- TaPdAl (space group I4mm): r2SCAN+D3(BJ) product of resistivity and electron mean free path in the ab plane 13.70 10⁻¹⁶ Ω m², c-axis resistivity scaling figure of merit (ρ0λ) 25.07 10⁻¹⁶ Ω m²
- InAlP2 (space group I-42d): HISS+SOC volume per atom 22.5 Å3/atom
- L21 HfPd2Sn: PET-OMat-S (machine-learned potential) formation enthalpy -0.70 eV per atom
- Mg2Zn3STe4 (space group R3m), +1.5% biaxial strain in the (11-20) plane, other dimensions held: r²SCAN lowest ω_opt(Γ) (< 0 if imaginary) 30.83 cm-1, average high-frequency dielectric constant 6.372, long-wavelength refractive index n∞ averaged over polarisation directions 2.524
- Mn4CoPd (space group P4/mmm): r²SCAN (remark: doubtful: it relaxed to a cell whose proportions differ from the given one's by over 8%) electronic DOS in a window of about ±0.2 eV centered on the Fermi energy 0.613 states/eV per atom, spin polarization near EF -47.62 %, highest spin magnetic moment among all atomic sites 4.197 μ_B
- TaMoCN (space group Imm2): rMS-RPBEl formation enthalpy -0.52 eV per atom
- Cs2KBr3 (space group P-3m1): PET-MAD-S 1.6 (machine-learned potential) lowest ω_opt(Γ) (< 0 if imaginary) 39.75 cm-1
- RuIn3 (space group P42/mnm), +2.4% biaxial strain in the (110) plane: r²SCAN lowest ω_opt(Γ) (< 0 if imaginary) 45.39 cm-1, mean phonon thermal conductivity κph at a temperature of 300 K 3.183 W/m·K, lattice thermal conductivity κ⊥ (normal to c) at 300 K 3.337 W/m·K, phonon thermal conductivity along the c-axis at 300 K 2.875 W/m·K, mean κ_lat of the monoisotopic crystal at T = 300 K 3.193 W/m·K; vs experimental value: unstrained RuIn3 (P42/mnm): thermal conductivity 2 W/(m K) (polycrystal, 290 K, steady state); unstrained RuIn3 (P42/mnm): thermal conductivity 5.5 W/(m K) (300 K, less the electrons' part, lattice part)
- LiAgC2 (space group P-6m2): HSE06 volume per atom 16.9 Å3/atom
- VPd2 (space group Cmcm): v2-sregTM electronic DOS in a window of about ±0.2 eV centered on the Fermi energy 0.660 states/eV per atom, spin polarization near EF 2.24 %, highest spin magnetic moment among all atomic sites 0.604 μ_B
- ZnInGaHfN4 (space group Pm): PBEsol CBM effective mass 0.16 m0
- BiGaO3 (space group Pcca), +2.4% uniaxial strain along [001], other dimensions held: HSE06 calculated minimum vertical band gap 3.193 eV
- RuMoSi4C6 (space group P3m1): HSE06 electronic DOS in a window of about ±0.4 eV centered on the Fermi energy 0.148 states/eV per atom, polycrystalline shear modulus in the Voigt-Reuss-Hill approximation 134.4 GPa, aggregate Young's modulus Y (VRH) 338.2 GPa, C11 430.7 GPa, C12 150.1 GPa, C13 111.3 GPa
- ZnAl2HfN4 (space group I-42m): PET-MAD-S 1.6 (machine-learned potential) lowest ω_opt(Γ) (< 0 if imaginary) 177.7 cm-1
- Li2HgSnSeTe3 (space group Cm): HSE06 calculated bandgap 1.26 eV
- La2Au4Zn2GaSn (space group C222): mBEEF electronic DOS in a window of about ±0.4 eV centered on the Fermi energy 0.524 states/eV per atom
- Ca3Cd2Cu2As4 (space group P-3m1): HSE06 CBM effective mass 0.09 m0
- SrTiSi2O7 (space group Cmcm): r²SCAN formation enthalpy -3.22 eV per atom
- In3Al2AsSb4 (space group R3m): r²SCAN volume per atom 31.4 Å3/atom
- Cs2Sr2BiAs (space group P4mm): r²SCAN calculated bandgap 1.35 eV
- Cs2NaLiMn2Te4 (space group C222): HSE06 (remark: not the ground state) crystal density 4.353 g/cm3, mean NN distance 3.041 Å, unit-cell edge length a 6.665 Å, unit-cell parameter b 15.74 Å, lattice constant c 6.663 Å, average distance from Li to its 4 nearest neighbors 2.752 Å
- ZnBi2SnO6 (space group R3): PBEsol (remark: without LO-TO splitting) highest Γ-point phonon frequency 608 cm-1
- Hg5Se4Te (space group R3m): PET-OMat-S (machine-learned potential) lowest ω_opt(Γ) (< 0 if imaginary) 16.69 cm-1
- MgTiGa2 (space group P4/mmm), +0.8% uniaxial strain along [001]: PBEsol electronic DOS in a window of about ±0.2 eV centered on the Fermi energy 0.372 states/eV per atom, ⟨vF⟩ 5.298 10⁵ m/s, strain energy 0.501 meV per atom, uniaxial normal stress (compression negative) 1.206 GPa